Compound, Symmetry, Case, Theory, Remark, Result, measured
MgCdRh8Zn4Si2, I4/mmm, +3% shear strain between [001] and [100], hybrid DFT (HSE06), -, calculated band-gap energy 0.00 eV, -
monoclinic K2SnSeTe, "P2_1/m, No. 11", +0.75% uniaxial deformation along [010], DFT-PBEsol, -, strain energy per atom 0.202 meV/atom; uniaxial normal stress (compression negative) 0.249 GPa, -
triclinic Lu3CuO6, "P-1, No. 2", -1.5% uniaxial deformation along [010], WC, -, calculated band-gap energy 0.24 eV, -
cubic TiPt2Al, "Fm-3m, No. 225", -, DFT-PBEsol, -, calculated band-gap energy 0.00 eV, -
cubic PdIn, "Pm-3m, No. 221", -, hybrid DFT (HSE06), -, heat of formation -0.72 eV atom⁻¹, "formation enthalpy = -122.8 kJ/mol (powder, 320 K, liquid-tin solution calorimetry)"
cubic MnIrCoSn, "F-43m, No. 216", -, HSE12s, -, mean atomic volume 15.4 Å3/atom, -
monoclinic NaLi3H4Se4, "P2, No. 3", -, MS2, doubtful: it includes the strain energy of another functional's geometry, heat of formation -0.69 eV atom⁻¹, -
tetragonal ScHf2NbO8, "I-4m2, No. 119", -, MACE-MPA-0+D3(BJ) (machine-learned potential), -, mean atomic volume 13.1 Å3/atom, -
Nb2AlC MAX phase, "P6_3/mmc, No. 194", +2.4% uniaxial deformation along [11-20], DFT-PBEsol, -, mean atomic volume 14.5 Å3/atom, -
cubic NbMn2Ga, "Fm-3m, No. 225", constrained to the MoMn2Ga lattice, DFT-PBEsol, -, incompressibility 264 GPa, -
monoclinic SrLaGa8, "C2/m, No. 12", -, DFT-PBEsol, -, heat of formation -0.49 eV atom⁻¹, -
rhombohedral Rh2RuAl4, "R3m, No. 160", -, HISS, -, mean atomic volume 14.3 Å3/atom, -